Calculated properties

We ran r²SCAN on K3NpO4(OH)2 (space group Pccn) and found that its enthalpy of formation is -2.11 eV atom⁻¹.

When Na5Ir2(HF2)F10 (space group P-1) (no spin) is calculated with r²SCAN, the enthalpy of formation is -2.28 eV atom⁻¹.

We ran r2SCAN+rVV10 on CsPa2S6 (space group Immm) (remark: the magnetic order is undecided) and found that its magnetic moment is 0.13 μB/atom.

When B4Cd2Hf3 (space group P-3m1) is calculated with r2SCAN+rVV10, the cell volume per atom is 13.6 Å³/atom.

When AgP2 (space group P21/c) is calculated with r²SCAN, the electron effective mass for density of states calculations is 0.94 m0, the m*e along the lightest axis is 0.36 m0, the electron effective mass in the heaviest direction is 1.01 m0, the splitting between the lowest and next conduction bands at the conduction band minimum is 0.61 eV, the hole density-of-states effective mass is 0.78 m0 and the hole effective mass in the lightest direction is 0.29 m0.

When Al3MoScZr (space group R-3m) is calculated with GGA-PBEsol, the enthalpy of formation is -0.42 eV atom⁻¹.

We ran r2SCAN, from the optical spectrum on Mg3VPt4 (space group I4/mmm) (wavelength: 633, thickness: 10) and found that its conduction-electron plasma energy is 5.29 eV.

We ran GGA-PBEsol on Ca2Pd2Cd (space group Immm) and found that its electron–phonon coupling constant times mean square phonon energy is 37 meV², its electron-phonon-coupling-weighted log-average phonon energy is 11.5 meV and its thermodynamic critical field μ₀H_c(T = 0 K) is 0 mT.

When BaMg2Sb2 (space group P-3m1) (temperature: 600, carriers: holes, doping: 19) is calculated with derived from strained cells' stresses (r2SCAN+rVV10), the longitudinal sound velocity is 4.2 km s⁻¹.

We ran r²SCAN on Rb2WO4 (space group Cmcm) and found that its cell volume per atom is 21.9 Å³/atom. Experiment gives Rb2WO4 (C2/m) a volume of 20.38 Å³/atom (diffraction).

We ran r²SCAN on MgZnGe (space group P4/nmm) and found that its magnetic moment is 0.00 μB/atom.

When Pt4Sc5Si6 (space group Immm) is calculated with r²SCAN, the minimum plasma energy over polarizations is 1.41 eV, the ratio of the second-largest to the largest principal plasma energy is 0.71 and the avg. imaginary dielectric constant from band-to-band transitions (800–2500 nm) is 21.9.

We ran GGA-PBEsol on HgO3Pb (space group R-3c) and found that its D_calc is 10.76 g/cm³ and its electronic DOS g(EF) is 0.08 per eV per atom.

When H4MgSr (space group Cmc21) is calculated with r2SCAN+rVV10, the electron effective mass for density of states calculations is 1.59 m0, the m*e along the lightest axis is 0.71 m0, the electron effective mass in the heaviest direction is 1.29 m0, the splitting between the lowest and next conduction bands at the conduction band minimum is 1.23 eV, the hole density-of-states effective mass is 0.87 m0 and the hole effective mass in the lightest direction is 0.84 m0.

When SrMgGe (space group Pnma) is calculated with r2SCAN+rVV10, the cell volume per atom is 25.5 Å³/atom.

We ran HSE06 on Ba2O6TeZn (space group R-3m) and found that its computed Eg^dir is 3.89 eV and its computed SOC-corrected band gap is 3.85 eV. When it is measured, the band gap is 3.52 eV (12-layer polytype, powder, UV-visible absorption).

We ran phonons alone in PBEsol, at 300 K on HfTe (space group P4/nmm) and found that its 300 K mean free path of conduction electrons is 5.0 nm.

We ran r²SCAN on Mo2OsV2 (space group R-3m) and found that its D_calc is 11.29 g/cm³, its cohesion energy is 5.99 eV atom⁻¹ and its electronic DOS g(EF) is 0.575 per eV per atom.

When AlBO4Sn (space group Pnma) is calculated with HSE06, the computed Eg^dir is 3.52 eV. In experiments on AlBO4Sn (Pnma), the band gap is 3.73 eV (powder, UV/Vis diffuse reflectance).

We ran r²SCAN on Cu2LiPd (space group P4/mmm) and found that its intrinsic resistivity at 300 K is 3.5 micro-ohm cm.

When Au2BiCs (space group P4/nmm) is calculated with r2SCAN+rVV10, the enthalpy of formation is -0.20 eV atom⁻¹.

We ran r2SCAN+rVV10 on TlPt2S3 (space group P-3m1) and found that its static relative permittivity is 19.0.

When K3SbTe4 (space group I-43m) is calculated with HSE06, the computed band-gap energy is 1.01 eV.

When Br6LiRb2Rh (space group P-3m1) is calculated with r2SCAN+rVV10, the D_calc is 4.38 g/cm³, the ΔE vs. competing phases is -9 meV/atom and the cohesion energy is 3.20 eV atom⁻¹.

When CaN6 (space group C2/m) is calculated with r²SCAN, the clamped-ion dielectric permittivity ε(∞) is 2.68, the lowest optical phonon frequency ω_opt(Γ) is 118 1/cm and the ω_max(Γ) with LO–TO splitting is 2291 1/cm.

We ran PET-OMat, Reuss's bound at 300 K (on a structure that the potential relaxed and DFT didn't) on Al2Li2Ni5Zn (space group R3m) and found that its KR (300 K, MLIP) is 118 GPa.

We ran GGA-PBEsol on AlCaMg (space group Imma) and found that its magnetic moment is 0.00 μB/atom.

When BiHfMg (space group I4/mmm) is calculated with anisotropic Eliashberg theory in PBEsol, the superconducting transition temperature from anisotropic Eliashberg theory is 0.0 K.

We ran rev-vdW-DF2 on BiBrPo (space group R-3m) and found that its magnetic moment is 0.00 μB/atom.

We ran DD-r2SCANH with spin-orbit coupling on 2H-MoTe2 (space group P63/mmc) and found that its computed band-gap energy is 1.16 eV. As measured, it has a band gap of 0.83 eV (2H hexagonal).

When B8LiLuNi2 (space group Amm2) is calculated with r²SCAN, the shear modulus G is 142 GPa and the modulus of elasticity is 342 GPa.

When B6H9La3O10 (space group Pm) is calculated with HSE06, the magnetic moment is 0.00 μB/atom.